At the DFT (r2SCAN) level, intermetallic IrNiCu2 (space group C2/m) ((100) plane strained biaxially by +2%, remaining dimensions unchanged) shows an average nearest-neighbor distance of 2.574 Å, a shortest Ni–neighbor distance in the first coordination shell of 2.564 Å and a maximum first-shell Ni–neighbour separation r_max of 2.617 Å.
At the SCAN level, TlKS (space group Pnma) shows an average volume per atom of 30.0 Å^3/atom.
According to DFT (r2SCAN), antiperovskite Sr3GeO (space group Pnma) (under biaxial strain of +1.5% in the (001) plane) has a unit-cell parameter a of 7.273 Å, a lattice parameter b of 10.28 Å, a c of 7.075 Å, a ρ_calc of 4.415 g/cm3, an average nearest-neighbor distance of 2.704 Å and a shortest O–neighbor distance in the first coordination shell of 2.572 Å. Measurements on Sr3GeO (Pnma) find a = 7.133, b = 10.097, c = 7.145 Å (diffraction, on the paper's own axes).
According to DFT (r2SCAN), intermetallic Sr5Ga5Pb (space group P-6m2) has a calculated band-gap energy of 0.00 eV.
At the PET-MAD-S 1.6 (machine-learned potential) level, intermetallic Pt3AgIn2 (space group P4/mmm) shows a shear modulus (VRH average) of 41.03 GPa, a Young's modulus E in the Hill approximation of 112.2 GPa, a second-order elastic constant C11 of 180.6 GPa, a second-order elastic constant C12 of 122.0 GPa, a second-order elastic constant C13 of 119.4 GPa and a second-order elastic constant C33 of 183.1 GPa.
According to DFT (r2SCAN), Sn2GaAlBa2H2 (space group P3m1) has a unit-cell parameter a of 4.579 Å, a c of 21.46 Å, a ρ_calc of 5.207 g/cm3, an average nearest-neighbor distance of 2.214 Å, a shortest Sn–neighbor distance in the first coordination shell of 2.707 Å and a maximum first-shell Sn–neighbour separation r_max of 2.727 Å.
At the BEEF-vdW level, samarium nickel antimonide (SmNi2Sb2) (space group I4/mmm) (remark: not the ground state) shows an electronic density of states near the Fermi level (within about 0.2 eV) of 1.828 states/eV per atom, a spin polarization near the Fermi level of 72.29 % and a largest on-site spin moment of 5.525 μB.
According to DFT (r2SCAN), barium iron nickel phosphide (Ba2FeNi3P8) (space group P-4m2) has a formation energy per atom of -0.70 eV atom⁻¹.